{"formula": "CsSn4As3", "sg": "P4/mmm, tetragonal", "xc": "r2SCAN", "density of states within about 0.2 eV of the Fermi level [states/eV per atom]": 0.285}
{"formula": "hexagonal HfB2", "case": "+1.6% [0001] uniaxial strain", "xc": "LDA", "density of states within about 0.2 eV of the Fermi level [states/eV per atom]": 0.098, "energy relative to the unstrained cell [meV/atom]": 2.862, "uniaxial stress, positive in tension [GPa]": 6.785}
{"formula": "Ru7Co", "sg": "Pmmm, orthorhombic", "case": "(001) biaxial strain, ε∥ = +2.4%, ε⊥ = 0", "xc": "PBE", "density of states within about 0.2 eV of the Fermi level [states/eV per atom]": 1.285, "spin polarisation near the Fermi level [%]": -8.53, "largest spin moment on one atom [μB]": 1.313, "energy relative to the unstrained cell [meV/atom]": 30.55, "mean in-plane stress, positive in tension [GPa]": 14.64}
{"formula": "AuPdZn2", "sg": "Fm-3m", "xc": "PBEsol+SOC", "density of states within about 0.2 eV of the Fermi level [states/eV per atom]": 0.328, "mean Fermi velocity [10⁵ m/s]": 10.70}
{"formula": "Li2NbOsO6", "sg": "R3, rhombohedral", "case": "-2.4% isotropic strain within the (0001) plane", "xc": "PBE+rVV10L", "density of states within about 0.2 eV of the Fermi level [states/eV per atom]": 0.613}
{"formula": "CeNi2SiGe", "sg": "I4mm", "xc": "TPSS", "density of states within about 0.2 eV of the Fermi level [states/eV per atom]": 1.263}
{"formula": "TaRhCo2", "sg": "P4/mmm, tetragonal", "case": "(100) biaxial strain, ε∥ = +1.5%, ε⊥ = 0", "xc": "AM05", "density of states within about 0.2 eV of the Fermi level [states/eV per atom]": 0.896, "mean Fermi velocity [10⁵ m/s]": 2.915}
{"formula": "L12 Fe3Ni", "case": "+1% strain along the [001] axis, no transverse cell relaxation", "xc": "WC", "density of states within about 0.2 eV of the Fermi level [states/eV per atom]": 1.416, "mean Fermi velocity [10⁵ m/s]": 2.577, "spin polarisation near the Fermi level [%]": 18.62, "largest spin moment on one atom [μB]": 1.823}
{"formula": "CrTiCN", "sg": "P4/mmm, tetragonal", "xc": "r2SCAN", "remark": "not the ground state", "density of states within about 0.2 eV of the Fermi level [states/eV per atom]": 0.222, "mean Fermi velocity [10⁵ m/s]": 3.797, "spin polarisation near the Fermi level [%]": 51.03, "largest spin moment on one atom [μB]": 2.265}
{"formula": "BaYMn2O5", "sg": "P4/mmm, tetragonal", "case": "+1.2% [001] uniaxial strain", "xc": "BLYP", "remark": "not the ground state", "density of states within about 0.2 eV of the Fermi level [states/eV per atom]": 0.288, "spin polarisation near the Fermi level [%]": 16.00, "largest spin moment on one atom [μB]": 3.592, "experiment": "unstrained BaYMn2O5 (P4/nmm): ordered moment 3.91 μB (for Mn, powder neutron diffraction)"}
{"formula": "PdPtTe2", "sg": "P-3m1, trigonal", "xc": "TPSS", "density of states within about 0.2 eV of the Fermi level [states/eV per atom]": 0.500}
{"formula": "HfZrN2", "sg": "P-6m2", "case": "+3% biaxial strain in the (11-20) plane", "xc": "revTPSS", "density of states within about 0.2 eV of the Fermi level [states/eV per atom]": 0.301}